We ran LDA on a 2D sheet of 3R-molybdenum diselenide (1 layer) and found that its electron affinity (EA) is 4.00 eV.
When the rhombohedral Sn2SeTe(11-20) surface in No. 166 (8.7 Å film) is calculated with LDA, the electron affinity (EA) is 4.26 eV.
We ran PBEsol on the monoclinic AlBNAs(010) surface in No. 8 (6.6 Å film) and found that its electron affinity (EA) is 4.08 eV.
When a 2D sheet of beta-indium monoselenide in No. 194 (3 layers) is calculated with PBE+D3(BJ), the electron affinity (EA) is 4.64 eV. Measurements on InSe (layered, R3m) find an electron affinity of 4.45 eV (few layers).
We ran HSE06@PBE on the rutile germania(100) surface in No. 136 (13.3 Å film) and found that its electron affinity (EA) is 6.00 eV.
We ran r2SCAN on the trigonal MgZnO2(11-20) surface in No. 156 (8.2 Å film) and found that its electron affinity (EA) is 3.32 eV.
When the monoclinic In3AlGaN2Sb3(010) surface in No. 8 (4.0 Å film) is calculated with PBE, the electron affinity (EA) is 3.61 eV.
When a (10-10) film of GaAl5N6 (about 9 Å thick ({11-20} on the underlying hexagonal axes), with In for the outermost Al) is calculated with optB88-vdW, the electron affinity (EA) is 4.19 eV.
We ran PBE on the (110) surface plane of vacancy-ordered double perovskite cesium hexachloroplumbate(IV) (11.5 Å film) and found that its electron affinity (EA) is 5.89 eV.
When a 2D sheet of orthorhombic WMoO6 in No. 26 (1 layer) is calculated with optB86b-vdW (remark: doubtful), the electron affinity (EA) is 7.10 eV.
We ran PBE0@PBE on the (110) surface of vacancy-ordered double perovskite Cs2PtBr6 in Fm-3m (7.5 Å film) and found that its electron affinity (EA) is 4.18 eV.
When a 2D sheet of α-tin monoselenide (1 layer) is calculated with HSE06@PBE, the electron affinity (EA) is 3.14 eV. In experiments on SnSe (orthorhombic (GeS-type, Pnma)), the electron affinity is 4.03 eV ((100) face, photoemission plus optical absorption).
We ran r2SCAN on the tetragonal Li2ScInO4(100) surface in No. 119 (6.4 Å film) and found that its electron affinity (EA) is 2.32 eV.
When the (0001) surface of α-Ga2O3 in R-3c (4.5 Å film) is calculated with PBE, the electron affinity (EA) is 3.92 eV. Experimentally, Ga2O3 (C2/m) has an electron affinity of 4 eV.
We ran PBE+D3(BJ) on a 2D sheet of monoclinic InGaSe2 in No. 8 (1 layer) (remark: doubtful) and found that its electron affinity (EA) is 4.20 eV.
When an indium substitutional on gallium in a sheet of gallium(II) sulfide (1 in 18) is calculated with PBE, the electron affinity (EA) is 4.00 eV.